Calculated properties

Boltzmann equation in PBEsol predicts that Hg2CdTe3 (Cc) (temperature: 300) (remark: without scattering by electrons) has a PBEsol-BTE ⟨κ_lat⟩ at 300 K of 1.18 W m⁻¹ K⁻¹, a lattice thermal conductivity along the least conductive direction at 300 K (BTE, PBEsol) of 1.14 W m⁻¹ K⁻¹ and a lattice thermal conductivity anisotropy κ_max/κ_min at 300 K (PBEsol, BTE) of 1.09.
r²SCAN predicts that the (10-12) surface of Ca3Al4Si6 (P-3m1) has an E_surf of 0.75 J/m².
r²SCAN predicts that Ca3Al2O6 (R3) has an average volume per atom of 13.8 Å^3/atom. Experiment gives Ca3Al2O6 (Pm-3m) a volume of 13.43 Å³/atom (diffraction).
r²SCAN predicts that monoclinic HgAg2SiSe2S2 (C2) has a D_calc of 5.80 g/cm³, an E_hull (compound itself excluded from the hull) of 37 meV atom⁻¹ and an atomisation energy per atom of 3.09 eV/atom.